Computed values

DFT (LDA) gives HgO₂ in Pa3̄, cubic an electronic density of states near the Fermi level (within about 0.4 eV) of 0.297 states/eV per atom. DFT-PBEsol gives ordered Mg₀.₈₇₅Zn₀.₁₂₅O in Pmmm, orthorhombic a mean atomic volume of 9.4 Å^3/atom. DFT-HSE06 gives Cu₂In in Fd3̄m, cubic an electronic density of states near the Fermi level (within about 0.2 eV) of 0.170 states/eV per atom. DFT (LDA) gives In₂Ga₅As₆Sb in R3m, rhombohedral a calculated E_gap of 0.00 eV. DFT-r2SCAN predicts that HfCoNiSi₂ in I4̄m2, tetragonal has a net magnetization of 0.24 μB/atom. DFT-PBEsol gives GePdNi₂Si₂ in P4mm, tetragonal (remark: without LO-TO splitting) a highest Γ-point phonon frequency of 366 cm^-1. DFT-PBEsol gives stannite-type Ag₂ZnSnS₄ (under biaxial strain of +0.5% in the (110) plane) (remark: doubtful: the gap is so narrow that the bands may be crossed or inverted) a calculated E_gap of 0.11 eV. B3PW91 predicts that AgNaSn₂Cl₆ in R3, rhombohedral has a calculated E_gap of 4.70 eV. r2SCANh gives Mg2Si in Fm-3m (+1.2% uniaxial strain along [001]) a mean atomic volume of 21.2 Å^3/atom. In the lab, unstrained Mg2Si (Fm-3m) shows a volume of 21.22 Å³/atom (diffraction). PBEsol+DMFT gives TaCo2B4 in Immm a largest lasting magnetic moment of any d shell in the paramagnetic regime of 0.081 μB, a maximum short-time (τ = 0) d-shell moment of 1.416 μB and a quasiparticle mass renormalisation of 1.230. DFT (LDA) gives ordered Sn₀.₅Ge₃.₅C in I4̄m2, tetragonal (under biaxial strain of +2% in the (100) plane) a ΔE vs. the undeformed cell of 7.658 meV atom⁻¹ and an avg. in-plane stress (+ = tension) of 3.391 GPa. DFT-r2SCAN predicts that YSn3Sb4 in Pm-3m has an electronic density of states near the Fermi level (within about 0.4 eV) of 0.495 states/eV per atom. DFT-r2SCAN predicts that CrCu5 in Cmmm (on the lattice of CrRh5) (remark: without LO-TO splitting) has a highest Γ-point phonon frequency of 211 cm^-1. DFT-PBEsol predicts that Cd5HgSTe5 in P3m1 has a mean atomic volume of 32.6 Å^3/atom. DFT-PBEsol gives CdPtNiPb in F4̄3m, cubic an enthalpy of formation of 0.04 eV per atom. HSE12s gives Ca₃MoO₆ in R3̄, rhombohedral a bulk modulus B0 of 121 GPa. DFT-HSE06 predicts that CoNiZnGa in I4̄m2, tetragonal has a calculated E_gap of 0.00 eV. PET-OMat-S (machine-learned potential) predicts that LaAg₃Zn in Cm, monoclinic has a softest optical mode frequency at q = 0 (negative if unstable) of 36.50 cm^-1. mBJ predicts that ordered Hf₀.₅Ti₀.₅GeO₄ in I4̄, tetragonal has a calculated smallest direct gap of 3.691 eV. PET-OMAD-S (machine-learned potential) predicts that ordered Al₀.₇₅Ga₀.₂₅P₀.₅As₀.₅ in Pmm2, orthorhombic has a mean atomic volume of 21.6 Å^3/atom. EAM (force field) gives AgZr in P-3m1 a mean atomic volume of 20.6 Å^3/atom. As measured, AgZr (P4/nmm) has a volume of 19.85 Å³/atom (diffraction). r2SCAN+D3(BJ) gives Cs₆OS₂ in P3̄m1, trigonal an average electron effective mass of 0.48 m_0. PET-MAD-S 1.6 (machine-learned potential) gives ordered Mg₀.₅Zn₀.₅La₂ in P4/mmm, tetragonal an elastic constant C44 of 22.67 GPa, a Poisson's ratio (Hill) of 0.276, a polycrystalline longitudinal sound velocity of 2.962 km s⁻¹, an isotropic aggregate VS of 1.648 km s⁻¹ and a Debye temperature derived from elastic moduli of 173.6 K. GFN1-xTB (tight binding) gives pyrite-type SiN₂ (+1.5% axial strain in the [110] direction) a mean atomic volume of 7.8 Å^3/atom.